Simulation summary

FeB-type MnB by rVV10 => formation energy -0.45 eV/atom; vs experiment: formation enthalpy -75.3 kJ/mol (298 K)
cubic La2O3 by r2SCAN+D4 => calculated band gap 3.88 eV; vs experiment: La2O3 (C-form, Ia-3): optical gap 5.6 eV (film, onset of strong absorption, UV absorption edge)
HgCr2Se4 in Fd-3m by DFT-r2SCAN => cohesive energy 3.21 eV per atom
perovskite BaZrS3 in Pnma by optB88-vdW => volume 25.1 Å³/atom
lead oxide PbO in P4/nmm, tetragonal by r2SCAN+rVV10 => formation energy -1.27 eV/atom; vs experiment: formation enthalpy -217.3 kJ/mol (litharge, 298 K)
mullite-type Bi2Fe4O9 by BLYP => volume 14.6 Å³/atom; vs experiment: volume 13.34 Å³/atom (diffraction)
marcasite FeTe2 by PBE+D3 => spin moment of Fe 0.00 μB
B1 BaTe by r2SCAN0 => lattice constant a 7.052 Å; vs experiment: a = 6.99 Å (rock-salt, 298 K)